Calculated properties

Fr₂KYAt₆ [Fm-3m, cubic] / r2SCAN shifted to the HSE06 gap + spin-orbit coupling / zero-frequency electronic refractive index 2.02 / clamped-ion dielectric permittivity ε(∞) 4.09 / 589 nm refractive index 2.17 / Abbe no. 7.6 / direct optical absorption onset E_onset at 1 μm⁻¹ 2.90 eV / theoretical blueshift of the absorption onset from the bandgap 0.00 eV
Rb₃Ce₂ScSe₆ [C2/m, monoclinic] / r2SCAN+rVV10 shifted to the HSE06 gap / zero-frequency electronic refractive index 2.09 / clamped-ion dielectric permittivity ε(∞) 4.36 / 589 nm refractive index 2.16 / birefringence in the long-wavelength limit 0.100 / birefringence Δn at 589 nm 0.118 / Abbe no. 22
K₂MgHfTe₄ [P2/m, monoclinic] / r2SCAN+rVV10 shifted to the HSE06 gap / zero-frequency electronic refractive index 2.78 / clamped-ion dielectric permittivity ε(∞) 7.74 / 589 nm refractive index 3.42 / birefringence in the long-wavelength limit 0.462 / birefringence Δn at 589 nm 0.925 / direct optical absorption onset E_onset at 1 μm⁻¹ 1.06 eV
Na₃MnIn₃O₈ [R-3m, rhombohedral] / r2SCAN+U shifted to the HSE06 gap / zero-frequency electronic refractive index 1.93 / clamped-ion dielectric permittivity ε(∞) 3.73 / 589 nm refractive index 1.99 / birefringence in the long-wavelength limit 0.149 / birefringence Δn at 589 nm 0.171 / Abbe no. 21
CaPd2F8 [C2/m] / r2SCAN shifted to the HSE06 gap / zero-frequency electronic refractive index 1.87 / clamped-ion dielectric permittivity ε(∞) 3.51 / 589 nm refractive index 2.03 / birefringence in the long-wavelength limit 0.436 / birefringence Δn at 589 nm 0.727 / direct optical absorption onset E_onset at 1 μm⁻¹ 3.26 eV
CsRhF₆ [R-3, rhombohedral] / r2SCAN shifted to the HSE06 gap / zero-frequency electronic refractive index 1.73 / clamped-ion dielectric permittivity ε(∞) 3.00 / 589 nm refractive index 2.13 / birefringence in the long-wavelength limit 0.056 / birefringence Δn at 589 nm 1.049 / direct optical absorption onset E_onset at 1 μm⁻¹ 2.07 eV
Ra₂SrSe₃ [P-3m1, trigonal] / r2SCAN+rVV10 shifted to the HSE06 gap / zero-frequency electronic refractive index 2.17 / clamped-ion dielectric permittivity ε(∞) 4.73 / 589 nm refractive index 2.29 / birefringence in the long-wavelength limit 0.009 / birefringence Δn at 589 nm 0.015 / Abbe no. 13
Y3GeO7 [C2221] / r2SCAN shifted to the HSE06 gap / zero-frequency electronic refractive index 2.14 / clamped-ion dielectric permittivity ε(∞) 4.60 / 589 nm refractive index 2.63 / birefringence in the long-wavelength limit 0.370 / birefringence Δn at 589 nm 1.005 / direct optical absorption onset E_onset at 1 μm⁻¹ 1.77 eV
SnS2 [R-3m] / r2SCAN+rVV10 shifted to the HSE06 gap / zero-frequency electronic refractive index 2.64 / clamped-ion dielectric permittivity ε(∞) 6.97 / 589 nm refractive index 2.84 / birefringence in the long-wavelength limit 0.120 / birefringence Δn at 589 nm 0.099 / direct optical absorption onset E_onset at 1 μm⁻¹ 2.71 eV [lab value: SnS2 (CdI2 type, P-3m1): size of the birefringence = 0.69 (single crystal, at 690 nm); SnS2 (P-3m1): refractive index = 2.16 (at 589 nm, least principal value), electronic permittivity = 5.7 (along c)]
NH4CH2NS2 [Cc] / r2SCAN+rVV10 shifted to the HSE06 gap / zero-frequency electronic refractive index 1.88 / clamped-ion dielectric permittivity ε(∞) 3.53 / 589 nm refractive index 1.94 / birefringence in the long-wavelength limit 0.132 / birefringence Δn at 589 nm 0.153 / Abbe no. 19
Ra2GdPaO6 [Fm-3m] / r2SCAN shifted to the HSE06 gap / zero-frequency electronic refractive index 1.94 / clamped-ion dielectric permittivity ε(∞) 3.78 / 589 nm refractive index 1.97 / Abbe no. 48 / direct optical absorption onset E_onset at 1 μm⁻¹ 6.07 eV / theoretical blueshift of the absorption onset from the bandgap 0.72 eV
iron(III) borate [P2₁/c, monoclinic] / r2SCAN+U shifted to the HSE06 gap / zero-frequency electronic refractive index 1.88 / clamped-ion dielectric permittivity ε(∞) 3.55 / 589 nm refractive index 1.95 / birefringence in the long-wavelength limit 0.155 / birefringence Δn at 589 nm 0.182 / Abbe no. 17 [lab value: FeBO3 (calcite type, R-3c): refractive index = 2.1 (single crystal, at 525 nm)]
LiNbAs₂O₆ [C2, monoclinic] / r2SCAN shifted to the HSE06 gap / zero-frequency electronic refractive index 2.01 / clamped-ion dielectric permittivity ε(∞) 4.02 / 589 nm refractive index 2.06 / birefringence in the long-wavelength limit 0.208 / birefringence Δn at 589 nm 0.240 / Abbe no. 25
argyrodite-type Ag₈TiS₆ / r2SCAN shifted to the HSE06 gap / zero-frequency electronic refractive index 2.86 / clamped-ion dielectric permittivity ε(∞) 8.18 / 589 nm refractive index 3.37 / birefringence in the long-wavelength limit 0.014 / birefringence Δn at 589 nm 0.123 / direct optical absorption onset E_onset at 1 μm⁻¹ 1.76 eV
NaMg2IO6 [Pnnm] / r2SCAN shifted to the HSE06 gap / zero-frequency electronic refractive index 1.74 / clamped-ion dielectric permittivity ε(∞) 3.02 / 589 nm refractive index 1.76 / birefringence in the long-wavelength limit 0.050 / birefringence Δn at 589 nm 0.053 / Abbe no. 48
Na2NpHfN4 [P2/m] / r2SCAN shifted to the HSE06 gap / zero-frequency electronic refractive index 2.61 / clamped-ion dielectric permittivity ε(∞) 6.79 / 589 nm refractive index 2.85 / birefringence in the long-wavelength limit 0.691 / birefringence Δn at 589 nm 0.910 / direct optical absorption onset E_onset at 1 μm⁻¹ 2.56 eV
NaLiMnSe₂ [P3m1, trigonal] / r2SCAN shifted to the HSE06 gap / zero-frequency electronic refractive index 2.19 / clamped-ion dielectric permittivity ε(∞) 4.82 / 589 nm refractive index 2.32 / birefringence in the long-wavelength limit 0.017 / birefringence Δn at 589 nm 0.024 / Abbe no. 12
Ag2PbSeS [I4cm] / r2SCAN+rVV10 shifted to the HSE06 gap / zero-frequency electronic refractive index 3.35 / clamped-ion dielectric permittivity ε(∞) 11.2 / 589 nm refractive index 4.35 / birefringence in the long-wavelength limit 0.430 / birefringence Δn at 589 nm 0.787 / direct optical absorption onset E_onset at 1 μm⁻¹ 1.33 eV
CsYSnTe₃ [P2₁/m, monoclinic] / r2SCAN+rVV10 shifted to the HSE06 gap / zero-frequency electronic refractive index 2.82 / clamped-ion dielectric permittivity ε(∞) 7.98 / 589 nm refractive index 2.98 / birefringence in the long-wavelength limit 0.533 / birefringence Δn at 589 nm 0.512 / direct optical absorption onset E_onset at 1 μm⁻¹ 1.48 eV
TlGa3Cl8 [C2/m] / r2SCAN+rVV10 shifted to the HSE06 gap / zero-frequency electronic refractive index 1.80 / clamped-ion dielectric permittivity ε(∞) 3.24 / 589 nm refractive index 1.84 / birefringence in the long-wavelength limit 0.042 / birefringence Δn at 589 nm 0.045 / Abbe no. 29
K₂EuMgSb₂ [Pmc2₁, orthorhombic] / r2SCAN+rVV10 shifted to the HSE06 gap / zero-frequency electronic refractive index 2.84 / clamped-ion dielectric permittivity ε(∞) 8.08 / 589 nm refractive index 2.78 / birefringence in the long-wavelength limit 0.269 / birefringence Δn at 589 nm 0.163 / direct optical absorption onset E_onset at 1 μm⁻¹ 1.02 eV
LiNbBr₆ [R-3, rhombohedral] / r2SCAN+rVV10 shifted to the HSE06 gap / zero-frequency electronic refractive index 2.46 / clamped-ion dielectric permittivity ε(∞) 6.08 / 589 nm refractive index 3.12 / birefringence in the long-wavelength limit 0.065 / birefringence Δn at 589 nm 0.207 / direct optical absorption onset E_onset at 1 μm⁻¹ 2.19 eV
FrMn(SeO₄)₂ [C2/m, monoclinic] / r2SCAN+U shifted to the HSE06 gap / zero-frequency electronic refractive index 1.74 / clamped-ion dielectric permittivity ε(∞) 3.03 / 589 nm refractive index 1.78 / birefringence in the long-wavelength limit 0.087 / birefringence Δn at 589 nm 0.105 / Abbe no. 24
Y3CuSnS7 [P63] / r2SCAN shifted to the HSE06 gap / zero-frequency electronic refractive index 2.59 / clamped-ion dielectric permittivity ε(∞) 6.71 / 589 nm refractive index 2.77 / birefringence in the long-wavelength limit 0.019 / birefringence Δn at 589 nm 0.036 / direct optical absorption onset E_onset at 1 μm⁻¹ 2.77 eV